Calculated properties

According to optB88-vdW, Tl$_2$CdSnSe$_4$ (I$\bar{4}$2m) has a ΔE$_f$ of -0.47 eV per atom. At the revPBE+D3 level, Eu9MgB20O41S2 (P63/m) shows a ΔE$_f$ of -2.61 eV per atom. At the r2SCAN, corrected for spin-orbit coupling level, δ-CsPbI$_3$ shows a ΔE$_f$ of -1.15 eV per atom. As measured, it has a formation enthalpy of -538.9 kJ/mol, or -1.117 eV/atom (solution calorimetry in DMSO). According to optB88-vdW, Ba3Zr2S7 (P42/mnm) has a ΔE$_f$ of -2.08 eV per atom. At the optB86b-vdW level, CdP$_4$ (P2$_1$/c) shows a ΔE$_f$ of -0.08 eV per atom. According to HSE06, corrected for spin-orbit coupling, perite (PbBiO$_2$Cl) has a ΔE$_f$ of -1.10 eV per atom. At the SCAN level, monoclinic MoO$_2$ shows a ΔE$_f$ of -2.12 eV per atom. When MoO2 (P21/c) is measured, the formation enthalpy is -588.9 kJ/mol (298 K). According to r2SCAN0, Bi$_2$Ge$_3$O$_9$ (P6$_3$/m) has a ΔE$_f$ of -1.65 eV per atom.